C8H18N4O6 (P21/c): calculated and measured properties

Volume. Calculations give 7.962 Å³/atom with r2SCAN+rVV10, 8.039 Å³/atom with PET-OMAD-S+D3(BJ) (machine-learned potential), 8.077 Å³/atom with r2SCAN+D3(BJ) and 8.151 Å³/atom with rVV10. In the lab it is 9.10 Å³/atom (300 K, diffraction) and 8.67 Å³/atom (100 K, diffraction).